First-principles data

When K3ON3 (P4/mbm, #127) (element: N) is calculated with PET-MAD, harmonic (on a structure that the potential relaxed and DFT didn't), the lowest Γ-point optical phonon frequency from a machine-learned potential (negative if imaginary) is -19 cm⁻¹, the highest Γ-point phonon frequency without LO-TO splitting (machine-learning potential) is 2135 cm⁻¹, the lowest vibrational wavenumber among modes that double the unit cell (machine-learned force field, negative when imaginary) is -78 cm⁻¹, the imaginary soft-mode frequency from an ML potential (most negative value, 0 if none) is -78 cm⁻¹ and the maximum phonon frequency (machine-learning potential) is 2149 cm⁻¹.

When ScTe (scandium monotelluride) (Cmcm, #63) is calculated with PBE, the atomic volume is 30 A^3/atom. In the lab, ScTe (P63/mmc) shows a volume of 24.71 Å³/atom (293 K, diffraction).

We ran HSE06 on CdBiO2I (I4mm, #107) and found that its calculated band gap is 2.5 eV. In the lab, CdBiO2I (alloy, I4/mmm) shows a band gap of 2.52 eV (nanostructure, optical absorption edge).

We ran r²SCAN+U on CrLi2O2F (P-3m1, #164) and found that its volumetric mass density is 3.80 g/cm^3 and its signed distance to the hull of all other phases (positive above) is 2 meV atom⁻¹.

We ran r2SCAN on Al3CuGd (I4mm, #107) and found that its shear modulus μ is 55.2 GPa and its Young's modulus of elasticity is 138 GPa.

We ran r2SCAN on RhO(OH) (rhodium(III) oxide hydroxide) (P2_1/c, #14) and found that its atomic volume is 8 A^3/atom.

We ran r2SCAN on Ni3V2S6 (C2/m) and found that its enthalpy of formation is -0.7 eV per atom.

We ran r2SCAN on CdIr3Ba2 (R-3m, #166) and found that its volumetric mass density is 12.36 g/cm^3, its cohesive energy per atom is 4.53 eV per atom and its DOS at EF is 0.77 per eV per atom.